Calculated properties

rhombohedral SrRhF<sub>6</sub> [R-3m, No. 166] / PBEsol / mean density of states in a window of roughly ±0.4 eV centred on E<sub>F</sub>: 0.626 states/eV per atom / spin polarization near E<sub>F</sub>: -57.43 % / maximum site-projected spin moment: 0.572 μB
delafossite PdCoO2 [R-3m], (11-20) surface, 7.0 Å film / PBEsol / vacuum work function: 4.61 eV; vs experimental value: PdCoO2 (R-3m): work function 7.8 eV (single crystal, (0001) face, scanning tunnelling microscopy)
rhombohedral NbWS<sub>4</sub> [R3m, No. 160] / HSEsol+SOC / mean density of states in a window of roughly ±0.4 eV centred on E<sub>F</sub>: 0.302 states/eV per atom
TaMnTe2, neutral Mn vacancy in a sheet, 32-atom cell, from the pure elements / PBEsol / formation energy: 0.61 eV
La4LuScO9 [Cm], Cl substituting for O (site 1 of 9), 1 in 18 / PBEsol (remark: doubtful: two programs disagree under PBEsol) / substitutional energy: 2.53 eV
Mn5Si3-type Zr<sub>5</sub>Si<sub>3</sub>, bismuth atom occupying a zirconium lattice site (8-fold site), substituted fraction x = 1/20 / r2SCAN / substitutional energy: 3.38 eV
rhombohedral Ba<sub>3</sub>NiO<sub>4</sub> [R-3c, No. 167] / SCAN+rVV10 / magnetic moment: 0.25 μ_B/atom
tetragonal WFePt<sub>2</sub>(100) surface [I4/mmm, No. 139], 7.5 Å thick film / PBEsol / average nearest-neighbour interatomic distance: 2.563 Å / film thickness t from the outermost nuclear positions: 5.631 Å / minimum distance between any two atoms: 2.492 Å
tetragonal NbCu<sub>2</sub>(110) surface [I4/mmm, No. 139], 9.6 Å thick film / r2SCAN / vacuum work function: 4.24 eV
tetragonal Au<sub>3</sub>InSb<sub>2</sub>(100) surface [I4/mmm, No. 139], 4.0 Å thick film / HSE06 (remark: doubtful) / mean density of states in a window of roughly ±0.2 eV centred on E<sub>F</sub>: 0.384 states/eV per atom
cubic Cu<sub>2</sub>ZnO<sub>4</sub> [Fd-3m, No. 227] / LDA (remark: doubtful: it includes the strain energy of another functional's geometry) / ΔH<sub>f</sub>: -1.05 eV per atom
Cu2Zn3 [Fdd2], (100) surface, 4.3 Å film / HSEsol (remark: doubtful) / mean density of states in a window of roughly ±0.2 eV centred on E<sub>F</sub>: 0.254 states/eV per atom
beta-Ti3Au [Pm-3n] / PBEsol / mean density of states in a window of roughly ±0.4 eV centred on E<sub>F</sub>: 1.070 states/eV per atom
tetragonal Sr<sub>2</sub>NiO<sub>3</sub>Cl(100) surface [P4/nmm, No. 129], 7.6 Å thick film / LDA / mean density of states in a window of roughly ±0.2 eV centred on E<sub>F</sub>: 0.384 states/eV per atom / spin polarization near E<sub>F</sub>: 3.26 % / maximum site-projected spin moment: 0.710 μB
monoclinic ordered Hf<sub>0.5</sub>Zr<sub>0.5</sub>SSe [C2/m, No. 12], atomically thin sheet, layer count 2 / r2SCAN+D3(BJ) / directional harmonic mean hole mass ⟨1/m<sub>h</sub>*⟩⁻¹: 0.237 m0
hexagonal InGaO<sub>3</sub> [P6<sub>1</sub>, No. 169] / PBEsol / median optical excitation energy: 7.967 eV
Sc5RhIn4 [P4/mmm] / LDA (remark: doubtful: it includes the strain energy of another functional's geometry) / ΔH<sub>f</sub>: -0.62 eV per atom
tetragonal MnFe<sub>3</sub>Si<sub>8</sub> [P4/mmm, No. 123], arsenic atom occupying a silicon lattice site (site 1 of 4), 6.25% As substitution / PBEsol / mean density of states in a window of roughly ±0.4 eV centred on E<sub>F</sub>: 0.456 states/eV per atom / spin polarization near E<sub>F</sub>: 5.01 % / maximum site-projected spin moment: 0.170 μB
ScNbCo2 [P4/mmm] / PET-OMat-S (machine-learned potential) / lowest zone-centre optic mode frequency (negative when imaginary): 127.3 cm⁻¹
monoclinic Ga<sub>2</sub>Al<sub>6</sub>P<sub>6</sub>BiSb [Cm, No. 8] / SevenNet-l3i5 (machine-learned potential) / mean atomic volume: 23.1 Å^3/atom
trigonal ZrTiSi [P31m, No. 157], neutral silicon-site vacancy (next to 6 Ti and 3 Zr), 27-atom host supercell, chemical potentials taken from the elemental phases / PBEsol / formation energy: 4.39 eV
PdCu2Sn2 [P-6m2], (11-20) surface, 8.8 Å film / PBEsol / vacuum work function: 4.63 eV
tetragonal Sr<sub>4</sub>ZnIn<sub>3</sub>(110) surface [P4/mmm, No. 123], 8.3 Å thick film / LDA / vacuum work function: 2.46 eV
orthorhombic Zr<sub>2</sub>Zn<sub>3</sub> [Fdd2, No. 43] / r2SCAN+SOC / calculated VBM–CBM gap: 0.00 eV
hexagonal CrN<sub>2</sub> (chromium dinitride) [P6<sub>3</sub>/mmc, No. 194] / PBEsol / calculated largest spacing between adjacent energy levels near the Fermi level: 0.825 eV / calculated highest occupied to lowest unoccupied eigenvalue gap: 0.825 eV
orthorhombic Cu<sub>3</sub>Ag<sub>3</sub>Al<sub>2</sub> [Pmm2, No. 25] / r2SCAN+rVV10 / mean density of states in a window of roughly ±0.4 eV centred on E<sub>F</sub>: 0.283 states/eV per atom
ilmenite-type zinc metagermanate [R-3, No. 148], tellurium atom occupying a germanium lattice site, substituted fraction x = 1/8 / HSE06 / lattice constant a: 5.046 Å / c: 13.92 Å / ⟨d⟩ from the doped site to its 6 NNs: 2.126 Å / atomic volume change ΔΩ/Ω<sub>0</sub>: 3.523 %
TiPtAu, (001) film, about 8 Å thick (on the ordered crystal's own axes) / HSE06 / vacuum work function: 5.19 eV
Bi2Al4O9 [Pbam], Ga substituting for Al (6-fold site), 1 in 8 / HSE06 / calculated largest spacing between adjacent energy levels near the Fermi level: 4.269 eV / calculated highest occupied to lowest unoccupied eigenvalue gap: 4.269 eV
orthorhombic ordered Mg<sub>0.5</sub>Cd<sub>0.5</sub>Se [Pmc2<sub>1</sub>, No. 26] / PBEsol / lattice constant a: 4.268 Å / unit-cell edge length b: 7.349 Å / c: 6.918 Å
PdSnS [P213] / PBEsol / ΔH<sub>f</sub>: -0.56 eV per atom
Mg9Zr3Zn2Cu22 [P31m], far pair / SG4 (remark: doubtful: it includes the strain energy of another functional's geometry) / pair association energy (negative favors association): 0.000 eV